DFT results

Formula	Symmetry	System	expt.	Theory	Remark	Bulk modulus K [GPa]
CsRbZrCl$_6$	F-43m, #216	-	-	GGA-PBE	-	9
Co$_2$PdSi$_6$	P-3m1, #164	-	-	MACE-MPA-0 (machine-learned potential)	-	175
Hf$_3$In$_2$Ga$_3$	P-6m2, #187	-	-	PET-OMat-S (machine-learned potential)	-	80
B1 ScN	-	-	bulk modulus 221 GPa (powder, synchrotron XRD in a diamond anvil cell to 53.9 GPa)	LDA	-	221
cubic PbTiO$_3$	Pm-3m, #221	starting from the Pm-3m structure	PbTiO3 (tetragonal perovskite, P4mm): bulk modulus 85.7 GPa (X-ray diffraction)	GGA-PBE	-	173
HfSiO$_4$	Cmmm, #65	-	-	MACE-MPA-0 (machine-learned potential)	-	230
NaLiNb$_2$Se$_6$	R3, #146	-	-	MACE-MPA-0+D3(BJ) (machine-learned potential)	doubtful: the cell is unstable against strain in DFT	43
HfTaW	Imma, #74	-	-	SevenNet-0 (machine-learned potential)	-	190
Ir$_4$Ga$_3$Si	Im-3m, #229	-	-	PET-MAD-S 1.6 (machine-learned potential)	-	204
PtNi$_3$Ge$_2$Si$_2$	Pm, #6	-	-	SevenNet-l3i5 (machine-learned potential)	-	147
NaAg$_2$Br$_2$I	P3m1, #156	-	-	GGA-PBEsol	-	34
Al$_3$P$_2$As	I-4m2, #119	constrained to the Ga$_3$P$_2$As lattice	-	GFN1-xTB (tight binding)	-	49